AM05 predicts that Mg2SiGeO6 [Cm, no. 8] has a calculated VBM–CBM gap of 3.15 eV.
HSE06@PBE predicts that AlNbO4 (aluminum niobate) [Imm2, no. 44] ((001) biaxial strain, ε = +1%) has a calculated VBM–CBM gap of 5.70 eV.
GW (G0W0@PBEsol) predicts that BaAl2ZrO6 [P4/mmm] has a calculated VBM–CBM gap of 3.13 eV.
vdW-DF predicts that Li3RuC4 [Immm, no. 71] has a calculated VBM–CBM gap of 0.00 eV.
GW (G0W0@PBE) predicts that wurtzite cadmium selenide has a calculated VBM–CBM gap of 1.16 eV. As measured, it has a band gap of 1.7 eV (bulk).
GGA-PBEsol gives an ultrathin sheet of SnS (tin monosulfide) a calculated VBM–CBM gap of 1.20 eV.
HSE gives KBiSn2O6 [Amm2] a calculated VBM–CBM gap of 2.54 eV.
vdW-DF-C09 gives NaLiNb2O6 [R3, no. 146] ((11-20) biaxial strain, ε = -1%) a calculated VBM–CBM gap of 3.00 eV.
GGA-PBE gives rhombohedral bismuth ferrite [R3c, no. 161] a calculated VBM–CBM gap of 0.99 eV.
PBE0@PBE predicts that AlInN2 [P2/m, no. 10] (ordering with P2/m symmetry, 67% of pairs unlike) has a calculated VBM–CBM gap of 3.06 eV. Measurements on Al0.5In0.5N (alloy, wurtzite, P63mc) find an optical gap of 2.56 eV (film, sputtered on sapphire, degenerate n-type 10^20-10^21 cm-3, Burstein-Moss shifted).
HSE06@PBE predicts that InAl3P2As2 [Pmm2] (on the lattice of GaAl3P2As2) has a calculated VBM–CBM gap of 1.73 eV.
GGA-PBE gives RbMnBr3 (rubidium manganese bromide) [P6_3/mmc, no. 194] (ferromagnetic) a calculated VBM–CBM gap of 1.15 eV.
HSE06@PBE predicts that alpha-Si3N4 [P31c] (-0.75% biaxial strain in the (0001) plane) has a calculated VBM–CBM gap of 6.24 eV. As measured, unstrained Si3N4 (P31c) has an optical gap of 5.6 eV (powder, diffuse reflectance edge).
DFT-LDA predicts that HfWC [P3m1, no. 156] has a calculated VBM–CBM gap of 0.00 eV.
r²SCAN predicts that TaNb3V2N6 [P3m1] has a calculated VBM–CBM gap of 0.00 eV.
GGA-PBEsol predicts that W3NbSi8 [C2/m, no. 12] has a calculated VBM–CBM gap of 0.00 eV.
DFT-LDA predicts that PtMoTe4 [P-6m2, no. 187] (biaxially strained by +2% in the (0001) plane, cell otherwise fixed) has a calculated VBM–CBM gap of 0.00 eV.
rev-vdW-DF2 predicts that SnSeTe [P6_3mc, no. 186] has a calculated VBM–CBM gap of 0.00 eV.
PBEsol+D3 gives 4H-silicon carbide a calculated VBM–CBM gap of 2.18 eV. Experimentally, it has a band gap of 3.2 eV (4H, 298 K).
GGA-PBE predicts that an ultrathin sheet of W2S3Se has a calculated VBM–CBM gap of 1.74 eV.
GGA-PBEsol predicts that CdSnSi2O7 [C2, no. 5] has a calculated VBM–CBM gap of 2.44 eV.
HSE06@PBE gives CsCl [Pm-3m] a calculated VBM–CBM gap of 6.53 eV. Experiment gives it a band gap of 8.3 eV.
B3LYP gives Y3GaN4 [R-3m, no. 166] a calculated VBM–CBM gap of 2.12 eV.
HSEsol predicts that InN (indium nitride) (+2.4% strain along the [0001] axis, no transverse cell relaxation) has a calculated VBM–CBM gap of 0.53 eV. In the lab, unstrained InN (P63mc) shows a band gap of 0.7 eV (300 K, direct).